DFT results

At the PBE level, rhombohedral Fe2PBr (space group R-3m) (at 3 GPa) (remark: doubtful) shows a mean density of states in a window of roughly ±0.2 eV centred on E_F of 0.553 states/eV per atom and a spin polarization P close to the Fermi level of -46.75 %.

At the PBEsol level, ZrO2 (space group P3121) shows a static k value of 5. In the lab, ZrO2 (phase not stated) shows a static permittivity of 25 (gate dielectric).

According to r2SCAN, cubic cadmium telluride (space group F-43m) (+3% biaxial (111) strain at constant perpendicular cell length) (remark: without LO-TO splitting) has a top zone-centre optical mode of 126 1/cm. When unstrained CdTe (F-43m) is measured, the highest zone-centre phonon is 141 cm⁻¹ (Raman scattering).

At the LDA level, cubic BaFCl (space group F-43m) shows a cell volume per atom of 25 Å^3/atom. Experimentally, BaFCl (P4/nmm) has a volume of 23.56 Å³/atom (diffraction).

At the PBE+D3(BJ) level, orthorhombic AlB3N3P (space group Pmm2) (at 3 GPa) shows a unit cell dimension a of 2.786 Å, a b lattice parameter of 6.129 Å, a c of 4.997 Å, a theoretical density of 2.577 g/cm³, an average nearest-neighbour interatomic distance of 1.545 Å and a minimum distance from N to its nearest neighbors of 1.432 Å.

At the LDA level, trigonal Na2CoGaO4 (space group P-3m1) (at 20 GPa) shows a theoretical minimum direct band gap of 1.277 eV.

According to LDA, ScInN2 (space group R-3m) has a minimum optical phonon frequency ω_min at the Γ point (imaginary modes negative) of 137.0 1/cm, an average high-frequency dielectric constant of 8.972, a long-wavelength refractive index n_∞ averaged over polarisation directions of 2.995 and a birefringence n_∥ − n_⊥ relative to the optic axis of -0.091.

According to PBE+U, cubic Gd3Au3Sb4 (space group I-43d) has a largest local magnetic moment (spin contribution) of 6.910 Bohr magnetons.

At the PBE level, orthorhombic DyMnAl4 (space group Pmma) shows a cell volume per atom of 18 Å^3/atom.

At the PBEsol level, monoclinic B6N5Sb (space group Cm) (remark: doubtful) shows a mean density of states in a window of roughly ±0.4 eV centred on E_F of 0.141 states/eV per atom.

According to MACE-MPA-0+D3(BJ) (machine-learned potential), orthorhombic ordered Mg2Hf0.5Ti0.5S4 (space group P222_1) has a bulk modulus of 70 GPa.

At the optB88-vdW level, Ca2CdSnF8 (space group P4mm) shows a cell volume per atom of 15 Å^3/atom.

According to r2SCAN, orthorhombic ordered Ge0.75Si0.25O2 (space group Pmmm) has an energy relative to the ordered Immm structure of 9.277 meV atom⁻¹.

At the RPBE level, Al5InN4As2 (space group Cm) (+2.4% uniaxial strain along [001], other dimensions held) shows a theoretical E_g of 0.0 eV.

According to LDA (VWN), a nanosheet of ordered Sn0.5Ge0.5O has a theoretical minimum direct band gap of 2.157 eV.

At the PBE level, tetragonal YBaCuFeO5 (space group P4mm) (-0.5% biaxial strain parallel to (001)) shows a unit cell dimension a of 3.875 Å, a c of 7.867 Å, a theoretical density of 5.983 g/cm³, an average nearest-neighbour interatomic distance of 2.077 Å, a minimum distance from Ba to its nearest neighbors of 2.781 Å and a longest Ba–X distance (X = first-shell neighbor) of 2.952 Å. As measured, unstrained YBaCuFeO5 (P4mm) has a = 3.871, c = 7.663 Å (powder XRD).